formula; space group; theory; B_0 [GPa]; experiment
Ba2 Ge3 Rh2 Si3; C2; GGA-PBEsol; 94; -
Fe5Pt; Cmmm; PET-OMat-S (machine-learned potential); 156; -
NaGaSbH; P3m1; SevenNet-l3i5+D3(BJ) (machine-learned potential); 30; -
Al3 Pt1 Zr2; Cmmm; HSE; 131; -
CaBeSe2; Cm; r²SCAN; 48; -
La1 P2 Pt2 Sr1; P-3m1; HSE; 104; -
Ag1 Cu1 Sn1; R-3m; PET-MAD-S 1.6 (machine-learned potential); 79; -
C16 Al2Cu; -; PET-OMAD-S (machine-learned potential); 101; bulk modulus = 113.4 GPa (4.2 K, ultrasonic pulse-echo)